First-principles data

Calculations on SnSi₅ (P3m1) with DFT (LDA) yield a volume of 22 Å^3/atom. Calculations on α-quartz SiO₂ (P3₁21) with BKS (force field) yield a lowest zone-center optical phonon frequency (negative if imaginary) of 169.8 cm-1. With LDA (VWN), we obtain for W4S7Se (P3m1) (+0.8% biaxial strain in the (0001) plane) a computed energy band gap of 0.7 eV. Calculations on NiAl (R-3m) (+1.6% biaxial strain in the (0001) plane, other dimensions held) with EAM (force field) yield a lowest zone-center optical phonon frequency (negative if imaginary) of 190.1 cm-1. Calculations on PtS (P42/mmc) (+1.5% biaxial strain in the (100) plane) with DFT (PBEsol) yield a volume of 19 Å^3/atom. Measurements on unstrained PtS (P42/mmc) find a volume of 18.36 Å³/atom (diffraction). With DFT (PBE), we obtain for BC8 Si a Voigt–Reuss–Hill shear modulus of 62.66 GPa, a Young's modulus (Voigt–Reuss–Hill average) of 150.2 GPa, a relative energy vs. the Cmcm polymorph of 68.61 meV/atom, a Poisson's ratio from the Hill-averaged bulk and shear moduli of 0.199, a HV (empirical estimate) of 9.461 GPa and a longitudinal wave velocity of the polycrystalline aggregate of 8.123 km/s. As measured, Si (Fd-3m) has a shear modulus of 68.1 GPa (isotropic-solid value), a Young's modulus of 169 GPa (single crystal, bulk crystal), a Poisson's ratio of 0.28 (298 K), a microindentation hardness of 1150 kgf/mm² and a longitudinal speed of sound of 8.43 km/s (approximate, anisotropic). Calculations on SbAlP₂ (Cm) with DFT (PBEsol) yield a Sb-site bond length averaged over the 4 nearest neighbours of 2.719 Å. With CHGNet 0.3.0 (machine-learned potential), we obtain for VSi (Fm3̄m) a volume of 15 Å^3/atom. With PBEsol+D3(BJ)-ATM, we obtain for ordered In₀.₅Ga₀.₅S (P6̄m2) a lowest zone-center optical phonon frequency (negative if imaginary) of 25.14 cm-1. With HSE06@PBE, we obtain for Pb₂Hg₂SeTe₃ (Cm) (-1.2% uniaxial strain parallel to [010]) a computed energy band gap of 1.2 eV. Calculations on TiNbCo₄Al₂ (P4/mmm) with PET-OMat-S (machine-learned potential) (remark: without LO-TO splitting) yield an ω_max(Γ) of 386 cm-1. Calculations on ordered Cd₀.₅Hg₀.₅Se (P4̄m2) with DFT (r2SCAN) (remark: without LO-TO splitting) yield an ω_max(Γ) of 178 cm-1. Calculations on Cr₂CGe MAX phase (P6₃/mmc) with DFT (PBEsol) (remark: doubtful: it includes the strain energy of another functional's geometry) yield a formation energy of -0.1 eV per atom. Calculations on GeSn2N4 (R3m) with SevenNet-0 (machine-learned potential) yield a Voigt–Reuss–Hill shear modulus of 74.83 GPa, a Young's modulus (Voigt–Reuss–Hill average) of 194.3 GPa, a stiffness matrix element C11 of 277.6 GPa, a stiffness matrix element C12 of 108.1 GPa, a stiffness matrix element C13 of 93.88 GPa and a stiffness matrix element C33 of 297.5 GPa. Calculations on hcp La (+2.4% uniaxial strain parallel to [112̄0]) with PET-MAD-S 1.6 (machine-learned potential) (remark: doubtful: it relaxed to a cell whose proportions differ from the given one's by over 8%) yield a volume of 37 Å^3/atom. As measured, unstrained La (Fm-3m) has a volume of 37.03 Å³/atom (diffraction). With DFT (PBE), we obtain for Zn7SnS4Se4 (Cmmm) a computed energy band gap of 0.0 eV. With LDA (VWN), we obtain for WMoSSe3 (Cm) (+5.4% shear strain between [010] and [100]) (remark: doubtful: the k-points may have missed a band edge, or a crossing of bands) a computed energy band gap of 0.7 eV. Calculations on PtNi₂GeSi₂ (Pmm2) (P = 16 GPa) with DFT (PBE) yield a volume of 12 Å^3/atom. With optB88-vdW, we obtain for SrC₂-II (-3% uniaxial strain parallel to [001]) a volume of 19 Å^3/atom. As measured, unstrained SrC2 (C2/c) has a volume of 19.25 Å³/atom (diffraction). With DFT (LDA), we obtain for ScGaN2 (Cm) a volume of 12 Å^3/atom. With PET-OMAD-S (machine-learned potential), we obtain for InAl2Sb3 (Imm2) a volume of 31 Å^3/atom. Calculations on Ti₂TaRh₆Pt₃ (Pmm2) with PET-OMat-S (machine-learned potential) yield a compression modulus of 239 GPa. With DFT (PBEsol), we obtain for CaCl₂ (Fm3̄m) a static k value of 10. Experiment gives CaCl2 (deformed rutile, Pnnm) a static permittivity of 10.5. Calculations on RuCo3Si4 (R3) with DFT (PBEsol) yield a unit-cell edge length a of 6.319 Å, a lattice constant c of 7.797 Å, a density of 7.210 g cm⁻³, a mean nearest-neighbour distance of 2.307 Å, a minimum first-shell coordination distance d_min of Si of 2.289 Å and a longest Si–neighbour distance in the first coordination sphere of 2.849 Å. With DFT (PBE), we obtain for rock-salt TaC (Fm3̄m) (+1.5% uniaxial strain parallel to [001]) (remark: without LO-TO splitting) an ω_max(Γ) of 553 cm-1. With optB88-vdW, we obtain for Cu₂NiPb (Fm3̄m) a formation energy of 0.3 eV per atom. With DFT (r2SCAN), we obtain for A15 Nb₃Pb (remark: doubtful: the average over energy may be far from the value at the Fermi level itself, and can even change the other way) a N(E) within ~0.2 eV of EF of 1.288 states/eV per atom. With DFT (PBE), we obtain for Li₄In₃GaSe₈ (R3m) ((0001) biaxial strain, ε = -0.5%) a computed lowest direct bandgap of 0.152 eV. With DFT (r2SCAN), we obtain for ordered Hf₀.₅Zr₀.₅O₂ (P4̄m2) (P = 6 GPa) an effective mass of electrons of 0.86 m_e. Calculations on Ag₆InSi (P4/mmm) with DFT (PBEsol) yield a volume of 17 Å^3/atom. With CHGNet 0.3.0 (machine-learned potential), we obtain for orthorhombic BiNiO₃ (Pnma) (remark: without LO-TO splitting) an ω_max(Γ) of 420 cm-1. With SevenNet-0 (machine-learned potential), we obtain for BaInBO₃F₂ (P6̄2c) a lowest zone-center optical phonon frequency (negative if imaginary) of 55.15 cm-1.